Simulation summary

In the lab, unstrained BAsO4 (I-4) shows a volume of 11.26 Å³/atom (diffraction).
Task: estimate the LDA result for cristobalite-type BAsO4 [I-4, tetragonal] (-2.4% biaxial strain in the (110) plane).
Answer: mean atomic volume 10.4 A^3/atom

Task: estimate the r2SCAN+rVV10 result for MoS2 [R3m] (on the lattice of MoSe2).
Answer: mean nearest-neighbour (NN) spacing 2.440 Å and mean distance between the sulfur site and the 3 closest atoms 2.440 Å